Computed values

When a free-standing 2D crystal of bismuth telluride (Bi2Te3) [R-3m, rhombohedral] (layer number N = 1) is calculated with PET-OMAD-S+D3(BJ) (machine-learned potential), the formation energy is -0.08 eV/atom.
When CdHgSTe [P3m1, trigonal] is calculated with PET-OMAD-S (machine-learned potential), the formation energy is -0.31 eV/atom.
We ran r2SCAN on a free-standing 2D crystal of BiScInSbTe6 (remark: doubtful: it includes the strain energy of another functional's geometry) and found that its formation energy is -0.53 eV/atom.
We ran PBEsol on SrPbHfTiO6 [Pmmm, orthorhombic] and found that its formation energy is -2.94 eV/atom.
When rock-salt LiF is calculated with rSCAN, the formation energy is -3.15 eV/atom. When LiF (Fm-3m) is measured, the formation enthalpy is -611.7 kJ/mol (298 K).
When GeC3Si4O16 [C2, monoclinic] is calculated with PBE, the formation energy is -1.87 eV/atom.
When SnPbSi2Ge4 [Fmm2, orthorhombic] is calculated with PET-OMAD-S (machine-learned potential), the formation energy is 0.15 eV/atom.
We ran SevenNet-l3i5 (machine-learned potential) on geikielite (MgTiO3) and found that its formation energy is -2.96 eV/atom. Experimentally, it has a formation enthalpy of -1570 kJ/mol (298 K, Kubaschewski's thermochemical tables).
When Na3CuO2 [R-3c] is calculated with MACE-MPA-0 (machine-learned potential), the formation energy is -1.19 eV/atom.
When mercury cadmium zinc oxide (HgCd2ZnO4) [P3m1, trigonal] is calculated with PBEsol, the formation energy is -0.88 eV/atom.
We ran r²SCAN+D3(BJ) on CdCl2 [R-3m] and found that its formation energy is -1.38 eV/atom. In experiments on it, the formation enthalpy is -92.149 kcal/mol, or -1.332 eV/atom (298 K).
When MgSb2 [P21/m] is calculated with PET-MAD-S 1.6 (machine-learned potential) (remark: doubtful: it relaxed to a cell whose proportions differ from the given one's by over 8%), the formation energy is -0.11 eV/atom.